| Formula | Space group | Case | Functional | Remark | Result | lab value |
|---|---|---|---|---|---|---|
| CdIn$_2$GeAs$_4$ | I$\bar{4}$, #82 | - | r²SCAN+rVV10 | - | formation energy -0.23 eV per atom | - |
| SrCuBi (11$\bar{2}$4) surface | P6$_3$/mmc, #194 | - | r²SCAN | - | ionization energy 3.55 eV | - |
| Zr$_2$TiO$_6$ | Pbcn, #60 | - | r²SCAN | - | electronic permittivity by r2SCAN 5.42 | - |
| SrRu$_3$O$_9$ | P2$_1$/m, #11 | - | r²SCAN | - | bulk modulus 126 GPa | - |
| Nb$_5$InC$_2$ (1 0 3) surface | Immm, #71 | - | r²SCAN | - | work function 4.60 eV | - |
| Zr$_2$GeN | P6$_3$/mmc, #194 | - | r²SCAN | - | shear modulus 81 GPa; Young's modulus 209 GPa | - |
| NiTiTeO6 | P-31c | (0001) surface | r²SCAN+U | may be polar | surface energy 1.73 J/m² | - |
| ordered Hf$_{0.75}$Ti$_{0.25}$O$_2$ | I$\bar{4}$2m, #121 | - | r²SCAN+rVV10 | - | formation energy -3.71 eV per atom | - |
| Ni$_{10}$SnP$_3$ | P$\bar{3}$m1, #164 | - | r²SCAN | - | volume 11.4 Å³ per atom | volume = 11.68 Å³/atom (diffraction) |
| Cd2SbI | Pna21 | - | the study of doping limits (r²SCAN+rVV10, against HSE06's band edges) | - | p-type doping limit above the valence-band top 0.36 eV | - |
| Ca$_7$Pb$_3$O$_2$ (0 1 0) surface | Cmmm, #65 | - | r²SCAN | - | surface energy 0.45 J/m² | - |
| Ca$_2$CrWO$_6$ (1 1 1) surface | P2$_1$/c, #14 | - | r²SCAN | - | surface energy 1.19 J/m² | - |
| ErCu₄Be (11-21) | P-6m2 | - | r²SCAN | - | surface energy 1.61 J/m² | - |
| AgZn$_7$Ni$_8$O$_{16}$ | R$\bar{3}$m, #166 | - | HSE | - | volume 9.6 Å³ per atom | - |
| shandite-type Ni$_3$In$_2$S$_2$ | - | - | r²SCAN | - | volume 16.1 Å³ per atom | - |
| RbLi₂PTe₄ | I-42m | - | r²SCAN+rVV10 | - | formation energy -0.65 eV per atom | - |